PET-OMAD-S (machine-learned potential) predicts that Mo5Pt10Ta (No. 71) has a compression modulus of 271 GPa.

LDA gives Ca2Ir2Ni (No. 71) a compression modulus of 121 GPa.

MACE-MPA-0 (machine-learned potential) gives Mn4PSbAs2 (Cm) a compression modulus of 48 GPa.

EAM (force field) predicts that Ag2Cu3 (No. 166) has a compression modulus of 142 GPa.

PET-OMat-S (machine-learned potential) gives TiMnIrSn (F-43m) a compression modulus of 206 GPa.

PBEsol gives GdNbO6Sr2 (No. 14) a compression modulus of 142 GPa.

PET-OMat-S (machine-learned potential) predicts that Cd5ZnS4Te2 (Pmm2) has a compression modulus of 47 GPa.

PET-MAD-S 1.6 (machine-learned potential) predicts that GeIr8La4Si7 (No. 121) has a compression modulus of 138 GPa.

PBEsol gives AsCuMg (No. 186) a compression modulus of 87 GPa.

PBEsol predicts that CdMgSeTe (No. 9) has a compression modulus of 43 GPa.

PET-OMat-S (machine-learned potential) predicts that Ga4Pt2Y3 (No. 12) has a compression modulus of 89 GPa.

PBEsol gives Ba6NPd (No. 12) a compression modulus of 14 GPa.

Measurements on CaF3Rb (Pm-3m) find a bulk modulus of 50 GPa (295 K, high-pressure neutron powder diffraction). LDA predicts that CaF3Rb (No. 127) has a compression modulus of 64 GPa.

PET-OMat-S (machine-learned potential) gives Mg2SeTe (No. 122) a compression modulus of 40 GPa.

PET-OMAD-S (machine-learned potential) gives As8Cd4Ge3Sn (No. 119) a compression modulus of 57 GPa.

PBEsol predicts that BaNb2O8Zr (No. 164) has a compression modulus of 65 GPa.

PBEsol gives C2GaGeV4 (No. 187) a compression modulus of 196 GPa.

PET-OMAD-S (machine-learned potential) gives CGe3Sn (No. 8) a compression modulus of 82 GPa.

PET-MAD-S 1.6 (machine-learned potential) predicts that Ge3Ru8Si9 (No. 5) has a compression modulus of 159 GPa.

PET-OMAD-S (machine-learned potential) predicts that Ga2IrLaPd (No. 129) (remark: doubtful: it relaxed to a cell whose proportions differ from the given one's by over 8%) has a compression modulus of 115 GPa.

SevenNet-0+D3(BJ) (machine-learned potential) predicts that Hf4Mg3N8Zn (No. 5) has a compression modulus of 151 GPa.

Experimentally, AlAs (P63/mmc) has a bulk modulus of 73 GPa (NiAs type, high-pressure phase, extrapolated to zero pressure, EDXD). MACE-MPA-0 (machine-learned potential) predicts that NiAs-type AlAs (P63/mmc) has a compression modulus of 81 GPa.

r²SCAN predicts that AgNb3 (No. 225) has a compression modulus of 170 GPa.

r²SCAN predicts that Fe6V7 (No. 166) (remark: doubtful) has a compression modulus of 180 GPa.

PET-MAD-S 1.6 (machine-learned potential) gives Pb8Bi4IBr3 (R-3m) a compression modulus of 31 GPa.

Stillinger-Weber (force field) predicts that Cd4Hg2SeSTe4 (C222) has a compression modulus of 47 GPa.

r2SCAN+D3(BJ) gives AsP3 (No. 2) a compression modulus of 34 GPa.

Experiment gives CSi (3C zinc blende, F-43m) a bulk modulus of 237 GPa (powder XRD in diamond anvil cell). GFN1-xTB (tight binding) gives 2H-CSi (No. 186) a compression modulus of 203 GPa.

MACE-MPA-0+D3(BJ) (machine-learned potential) predicts that Sr2Zr3O8 (C2/m) has a compression modulus of 102 GPa.

PBEsol predicts that Au2Sc2Zn3 (No. 12) has a compression modulus of 110 GPa.

PBEsol gives Ge2S4Se4SiSn (No. 3) a compression modulus of 19 GPa.

MACE-MPA-0+D3(BJ) (machine-learned potential) gives Mo2SSe2Te (No. 187) a compression modulus of 54 GPa.